First-principles data

r2SCAN+rVV10 predicts that P63/mmc Co(0001) on P63/mmc InGaO3(0001) (remark: this method failed a lab check: work of separation) has a W_sep of 1.23 J/m2. r2SCAN+rVV10 with HSE06 band edges predicts that F-43m ZnS(110) on P4mm PbTiO3(100) has a ΔE_v (ZnS relative to PbTiO3) of 0.568 eV and a ΔE_c (ZnS relative to PbTiO3) of 1.11 eV. HSE06 + SOC gives In0.75Al0.25As/In0.1875Al0.8125As0.75Sb0.25 on In0.75Al0.25As(001) a ΔE_c (In0.1875Al0.8125As0.75Sb0.25 relative to In0.75Al0.25As) of 0.749 eV, a ΔE_v (In0.75Al0.25As relative to In0.1875Al0.8125As0.75Sb0.25) of -0.0842 eV, a theoretical bandgap of In0.75Al0.25As of 0.851 eV and a theoretical bandgap of In0.1875Al0.8125As0.75Sb0.25 of 1.52 eV. r2SCAN+rVV10 predicts that Fm-3m Ni(111) on P63/mmc SrAgP(0001) has a minimum interfacial distance of 2.16 Å and an interface dipole of 0.338 eV. DFT-PBEsol predicts that W2Be (I4/mcm) has a magnetization M of 0.00 μB per atom. r2SCAN+rVV10 predicts that P63mc InN(11-20) with a Fm-3m ScSb(100) overlayer has a minimum interfacial distance of 2.06 Å and an interface dipole of -0.0671 eV. r2SCAN+rVV10 gives R-3 ZnSnF6(01-12) with a R-3m SrSn2As2(0001) overlayer (remark: this method failed a lab check: work of separation) a W_sep of 0.305 J/m2. r2SCAN+rVV10 gives Pmn21 AgCd2GaS4(100) with a Fm-3m KBr(110) overlayer a W_sep of 0.338 J/m2, a minimum interfacial distance of 2.82 Å and an interface dipole of -1.55 eV. r2SCAN+rVV10 with HSE06 band edges predicts that the R-3m PdCoO2(01-15)/Fm-3m CaS(100) interface (remark: this method failed a lab check: a barrier's change between two metals on one substrate) has an n-type Schottky barrier of 1.55 eV and a p-type Schottky barrier of 1.84 eV. HSE06 with r2SCAN's spin-orbit shift gives the BiI3/WSi2N4 vdW heterojunction a theoretical bandgap of WSi2N4 of 2.73 eV and a theoretical bandgap of BiI3 of 2.16 eV. r2SCAN+rVV10 predicts that a Ni(001)/BeO(10−10) (wurtzite type) stack (remark: this method failed a lab check: a work of adhesion's change between two substrates) has a W_sep of 1.11 J/m2, a work of adhesion (limited to the metal's work of cohesion) of 1.11 J/m2 and a contact angle of 128 °. Measurements on Ni on BeO find a work of adhesion of 0.965 J/m² (liquid metal, sessile drop). HSE06 + SOC predicts that a GaN/AlN heterostructure grown on GaN(0001) has a ΔE_c (AlN relative to GaN) of 1.36 eV, a theoretical bandgap of GaN of 3.22 eV and a theoretical bandgap of AlN of 5.08 eV. Experiment gives the interface of AlN with GaN a conduction band offset of 1.45 eV (in size, (0001) face, AlN on GaN(0001), photoemission). DFT (r2SCAN) gives As solute in Cu a SFE change per unit solute content of -7.83 mJ/m² per at.%, a stacking-fault energy γ_SF of the unalloyed metal of 51.1 mJ/m² and a change in crystal volume due to one solute atom of 5.12 Å3. r2SCAN+rVV10 gives P63/mmc WSe2(0001) with a Fm-3m SrCl2(111) overlayer a W_sep of 0.200 J/m2, a minimum interfacial distance of 3.43 Å and an interface dipole of 0.0913 eV. an optimally tuned hybrid with spin-orbit coupling predicts that Li7CuTe2O10 (P-1) has a theoretical band gap E_g of 3.33 eV. hybrid DFT (HSE06) predicts that chalcopyrite BCuS2 has a theoretical smallest direct gap of 2.76 eV. Experimentally, BCuS2 (I-42d) has an optical gap of 3.61 eV (at an unstated temperature, by diffuse reflectance, on a powder). r2SCAN+rVV10 predicts that F-43m ZnTe(110) on Fd-3m Gd2Ti2O7(110) has a W_sep of 0.402 J/m2, a minimum interfacial distance of 1.99 Å and an interface dipole of 1.38 eV. r2SCAN+rVV10 with HSE06 band edges gives F-43m GaP(110) on Pnma YFeO3(100) a ΔE_v (GaP relative to YFeO3) of 2.46 eV and a ΔE_c (GaP relative to YFeO3) of 1.05 eV. r2SCAN+rVV10 gives Fm-3m CaO(100) with a Fm-3m YSb(100) overlayer (remark: this method failed a lab check: work of separation) a W_sep of 0.614 J/m2. r2SCAN+rVV10 predicts that P-3m1 MgO2H2(0001) with a P63/mmc Mg(0001) overlayer (remark: this method failed a lab check: work of separation) has a W_sep of 0.251 J/m2. r2SCAN+rVV10 predicts that Pnma SrHfO3(010) with a Fm-3m Pt(100) overlayer (remark: this method failed a lab check: work of separation) has a W_sep of 2.01 J/m2. r2SCAN+rVV10 with HSE06 band edges predicts that the P4/mmm FePd(100)/I-42d ZnGeP2(110) interface (remark: this method failed a lab check: a barrier's change between two metals on one substrate) has an n-type Schottky barrier of 1.10 eV and a p-type Schottky barrier of 0.766 eV. DFT (r2SCAN) gives CoGe2Hf6 (P-62m, hexagonal) a volume per atom of 18.8 A^3/atom. r2SCAN+rVV10 gives P63/mmc Mg(10-10) on Fm-3m LaMg3(110), fit 2 a W_sep of 1.48 J/m2, a minimum interfacial distance of 2.88 Å and a contact potential V_c of 0.0159 eV.